Crystal & Symmetry & Case & Functional & Remark & Highest zone-center phonon [cm⁻¹] & experiment \\
\hline
MgYScHfO6 & R3, no. 146 & -3.6% biaxial strain in the (0001) plane, other dimensions held & PBEsol & without LO-TO splitting & 725 & - \\
TiAgF6 & P-1, no. 2 & +1.5% biaxial strain in the (001) plane, other dimensions held & r2SCAN & without LO-TO splitting & 629 & - \\
w-InN & - & +3% shear strain between [1-100] and [0001] & vdW-DF3-opt1 & without LO-TO splitting & 560 & InN (F-43m): highest zone-centre phonon = 457 cm⁻¹ (film, Raman scattering) \\
Pb2HgSnSe4 & R-3m, no. 166 & - & PET-OMat-S (machine-learned potential) & without LO-TO splitting & 141 & - \\
Ca3Ta2O8 & C2/m, no. 12 & - & r2SCAN+D3(BJ)-ATM & without LO-TO splitting & 908 & - \\
Mn2B & I4/mcm, no. 140 & - & CHGNet 0.3.0 (machine-learned potential) & without LO-TO splitting & 461 & - \\
D022 NbPd3 & - & - & r2SCAN & without LO-TO splitting & 207 & - \\
ZnScSe2 & R-3m, no. 166 & on the lattice of MgScSe2 & PET-OMat-S (machine-learned potential) & without LO-TO splitting & 278 & - \\
Ca3SeO6 & R-3, no. 148 & - & PET-OMat-S+D3(BJ) (machine-learned potential) & without LO-TO splitting & 714 & - \\
VMoNbS6 & Cm, no. 8 & +1% biaxial strain in the (001) plane & rVV10 & without LO-TO splitting & 388 & - \\
Ta4NiAl & I422, no. 97 & - & MACE-MPA-0 (machine-learned potential) & without LO-TO splitting & 362 & - \\
L12 MnNi3 & Pm-3m & - & HSE06 & without LO-TO splitting & 290 & - \\
MnIr5 & Cmmm, no. 65 & - & PBEsol & without LO-TO splitting & 237 & - \\
Sc2YAl2N5 & R3m, no. 160 & -1.5% biaxial strain in the (0001) plane & r2SCAN & without LO-TO splitting & 740 & - \\
CsAgSe & P63/mmc, no. 194 & - & PBEsol & without LO-TO splitting & 154 & - \\
PtPdTe3S & P3m1, no. 156 & - & HSE06+D3(BJ) & without LO-TO splitting & 275 & - \\